Q: What does r2SCAN give for hexagonal RbZn3F9 [P6/mmm]?
A: The unscreened Drude ħω_p is 2.62 eV, the unscreened plasma energy (minimum over polarisation directions) is 2.33 eV, the lowest plasmon energy is 2.72 eV, the spectral width of the transmission window above the plasmon is 8.30 eV, the plasmonic quality factor −ε_1/ε_2 at 633 nm is 0.27 and the absorptance averaged over the solar spectrum in the opaque limit is 48 %.

Q: What does r2SCAN give for monoclinic Ce2Ac3UN6 [C2/m]?
A: The average Bader charge of Ce is 1.77 e, the average Bader charge of Ac is 1.59 e, the average Bader charge of U is 2.29 e and the average Bader charge of N is -1.77 e.

In the lab, BiSb3Te6 (alloy, R-3m) shows a band gap of 0.17 eV (FTIR absorption edge).
Task: estimate the HSE06 result for rhombohedral BiSb3Te6 [R-3m].
Answer: computed energy band gap 0.52 eV

Q: What does r2SCAN give for monoclinic Na2ScInO4 [P2/m]?
A: The 2p-projected electron count per O site in the occupied bands is 5.1 and the occupied O 2p band center relative to the valence band maximum is -1.47 eV.

Task: estimate the r2SCAN result for cubic MgHfRhCu [F-43m].
Answer: 5d-projected electron count per Hf site in the occupied bands 3.2, hafnium 5d band centre (filled states only, Fermi level at zero) -2.63 eV, 4d-projected electron count per Rh site in the occupied bands 8.5, rhodium 4d band centre (filled states only, Fermi level at zero) -2.80 eV, 3d-projected electron count per Cu site in the occupied bands 9.7 and copper 3d band centre (filled states only, Fermi level at zero) -3.51 eV

Task: estimate the HSE06 result for monoclinic Sr2PuCl8 [C2/m].
Answer: computed energy band gap 2.40 eV

Q: What does r2SCAN+U+rVV10 shifted to the HSE06 gap give for KCoScBr6 [C2]?
A: The direct absorption onset at α = 1 μm⁻¹ is 3.96 eV, the computed optical absorption onset relative to E_g is 0.07 eV, the direct absorption onset at α = 10 μm⁻¹ is 4.63 eV, the direct-transition absorption coefficient α(589 nm) is 0.00 per μm and the ideal solar conversion efficiency of a 0.5 micron thick PV cell without phonon-assisted absorption is 0.0 %.

Task: estimate the r2SCAN result for cubic CuIn2S4 [Fd-3m].
Answer: L* 45, CIELAB a* (+ red, − green) -5, CIE b* -11 and colour coordinate C* (CIELAB) 12